Simulation summary

r²SCAN predicts that Cu2CdSiSeS3 in Cm (temperature: 300) has a c-axis phonon thermal conductivity κ_ph at T = 300 K (Boltzmann transport equation, r²SCAN meta-GGA) of 3.65 W/mK.
r²SCAN predicts that chalcopyrite copper gallium telluride in I-42d has an effective hole mass m_h* along the direction of largest mass of 0.45 m_0, a splitting between the top two valence bands at the VBM of 0.05 eV, a minimum splitting between the top two valence bands near the VBM of 0.00 eV and an energy separation between the VBM and the opposite-spin valence band edge of 0.00 eV. In the lab, CuGaTe2 (I-42d) shows a hole mass of 0.65 m_e (powder, doped, 300 K, density-of-states mass from measured Seebeck and Hall data).
r²SCAN+U gives dicalcium cuprate in Immm a net magnetic moment μ of 0.00 μB per atom.
r²SCAN+U predicts that PtVO4 in Cmmm has a formation energy of -1.62 eV per atom.
PBE0 predicts that BaSr2O3 in P-3m1 (remark: without LO-TO splitting) has a maximum zone-center phonon frequency (no LO-TO splitting) of 437 cm⁻¹.
anisotropic Eliashberg theory in r²SCAN gives NiPdGe2 in P21/m a r2SCAN superconducting critical temperature from the anisotropic Eliashberg equations with any spin–orbit coupling (SOC) correction applied of 0.2 K.
r²SCAN+rVV10 gives the (101) face of CaAu in Cmcm a workfunction of 3.04 eV.
Boltzmann equation in r²SCAN+rVV10 predicts that ordered In0.75Al0.25P in I-42m (temperature: 300) has a r2SCAN BTE lattice thermal conductivity at 300 K, averaged over x, y and z of 35.28 W/mK, a lowest directional κ_L at 300 K (r2SCAN, phonon BTE) of 33.59 W/mK, a max-to-min anisotropy ratio of the phonon thermal conductivity at 300 K from r²SCAN BTE calculations of 1.08 and a r2SCAN+vdW average phonon linewidth-to-frequency ratio at 300 K of 0.5 %.
r²SCAN gives Mn2VO5 in C2/c a formation energy of -2.30 eV per atom.
r²SCAN+U predicts that lanthanum(III) molybdate in C2/c has a net magnetic moment μ of 0.00 μB per atom.
r²SCAN predicts that La4Cu in C2/m has a V/N of 32.7 Å^3/atom.
HSE predicts that α-Ga4GeO8 in C2/m has an a-axis lattice thermal conductivity at 300 K (BTE, HSE06) of 9.32 W/mK, a phononic thermal conductivity κ_ph parallel to the crystallographic b axis at 300 K from the BTE at the HSE06 level of 22.15 W/mK, a component of the lattice thermal conductivity tensor along c at 300 K (DFT-HSE06, BTE) of 12.64 W/mK, a mean free path above which phonons carry half of the heat at 300 K (Boltzmann transport, HSE06) of 56.6 nm, a κ_L,avg (300 K, isotopically pure, BTE, HSE06) of 15.10 W/mK and a 4-phonon scattering normalised by total scattering for heat-transporting modes at 300 K (phonon Boltzmann equation, HSE06 hybrid DFT) of 4.5 %.
r²SCAN gives Sc3Ir4Al in Pmmm a calculated density of 12.27 g/cm3, a decomposition energy ΔE_d (compound minus competing phases) of 26 meV/atom, a cohesive energy E_c of 6.60 eV per atom and a N(E_F) of 0.09 per eV per atom.
r²SCAN gives Hf5Sn3B in P63/mcm a minimum over directions of the r2SCAN phonon-limited resistivity ρ at 300 K of 32.98 μΩ-cm, a resistivity anisotropy ρ_max/ρ_min (r2SCAN) of 3.61, a phonon-limited resistivity at 77 K from the Ziman formula (r2SCAN) of 11.94 μΩ-cm, a phonon-limited (1/ρ)(dρ/dT) at T = 300 K from r2SCAN of 0.362 % per K, a r2SCAN Drude scattering time τ at 300 K of 9.9 fs and a ħω_p (r²SCAN) of 2.79 eV.
r²SCAN predicts that the (20-21) face of Sc3SiN2 in P63/mmc has a surface energy σ of 1.53 J/m².
r²SCAN predicts that HoMn2Si2 in I4/mmm (remark: 4f moments left out) has a maximum local magnetic moment of 2.35 μB, a magnetization of 0.00 T, a Fermi-level spin polarization magnitude of 0.00 % and an energy advantage of parallel spin alignment over the best alternative arrangement of -30 meV per magnetic atom. In experiments on it, the saturation moment per atom is 1.33 μB (ThCr2Si2 type, powder, 4.2 K, at 20 kOe, Faraday method).
r²SCAN gives the (104) face of NdCu2Ge2 in I4/mmm a surface energy σ of 1.18 J/m².
Boltzmann equation in PET-MAD, on a structure that the potential relaxed and DFT didn't gives Ca2Zr3S8 in R-3m (temperature: 300) an off-diagonal fraction κ_OD/κ_L at 300 K (phonon Boltzmann transport, MLFF) of 6.69 %, a relative weight of the four-phonon channel in the scattering of phonons that carry heat, from MLIP-based Boltzmann transport at 300 K of 7.1 %, a Λ_50 at 300 K (phonon BTE, MLIP) of 48.1 nm, an a-axis lattice thermal conductivity at 300 K (BTE, machine-learned potential) of 4.49 W/mK, a κ_lat along the b axis at 300 K from the phonon Boltzmann equation with a machine-learned potential of 4.49 W/mK and a MLIP-based BTE lattice thermal conductivity along c at 300 K of 3.34 W/mK.
r²SCAN predicts that MnFe4Ga in P-3m1 has a V/N of 12.2 Å^3/atom.
r²SCAN's bands fitted to HSE06's (with spin-orbit coupling) predicts that MgSn2O3 in Pnma has an E_g of the adopted band structure in HSE06 with spin-orbit interaction of 1.62 eV.
HSE gives Li3VS4 in P-43m a calculated energy band gap of 3.00 eV.
r²SCAN+rVV10 predicts that In6TeO12 in R-3 has a calculated density of 7.23 g/cm3, a decomposition energy ΔE_d (compound minus competing phases) of -1 meV/atom and a cohesive energy E_c of 4.53 eV per atom.
r²SCAN gives Cd2ZnTe2Se in Cm a net magnetic moment μ of 0.00 μB per atom.
r²SCAN predicts that EuTb2S4 in I-42d (remark: 4f moments left out; the magnetic order is undecided) has a net magnetic moment μ of 1.00 μB per atom.
r²SCAN predicts that Sc3Zn3N in Fd-3m has a calculated density of 5.31 g/cm3, a decomposition energy ΔE_d (compound minus competing phases) of -3 meV/atom, a cohesive energy E_c of 3.96 eV per atom and a N(E_F) of 0.41 per eV per atom.
r²SCAN predicts that the (100) face of Mg2NiTa2O8 in C2/m has a surface energy σ of 0.92 J/m².
r²SCAN gives the (102) face of ordered Mg0.5Cd0.5SnP2 in I-4 a surface energy σ of 0.78 J/m².
GGA-PBEsol gives hexagonal Pd2Ge in P-62m a compression modulus of 179 GPa.
r²SCAN gives rocksalt titanium nitride in Fm-3m a compression modulus of 298 GPa. In experiments on it, the bulk modulus is 292 GPa.
r²SCAN predicts that B11 ZrAg in P4/nmm has a calculated density of 8.26 g/cm3, a decomposition energy ΔE_d (compound minus competing phases) of -27 meV/atom, a cohesive energy E_c of 4.40 eV per atom and a N(E_F) of 0.55 per eV per atom.
Ziman's formula (on r²SCAN's electron-phonon coupling, with PBEsol's spin-orbit correction) predicts that Ti5GaSb3 in P63/mcm has a phonon-limited temperature coefficient of resistivity α (300 K) of 0.375 % per K.
r²SCAN gives ZnIn2GeN4 in I-42m a r2SCAN-BTE phonon thermal conductivity at 300 K, maximised over all directions of 38.95 W/mK, a Tr(κ_L)/3 of the isotopically pure material at 300 K (BTE, r2SCAN functional) of 40.29 W/mK, a fractional four-phonon contribution to the inverse lifetime of heat-carrying phonons at 300 K from Boltzmann transport theory at the r2SCAN level of 4.3 %, a phonon mean free path at 50% cumulative lattice thermal conductivity at 300 K (BTE, r2SCAN) of 204.4 nm, a r2SCAN phonon thermal conductivity in the a direction at 300 K from Boltzmann transport theory of 38.94 W/mK and a lattice thermal conductivity along the b axis at 300 K (BTE, r2SCAN) of 38.94 W/mK.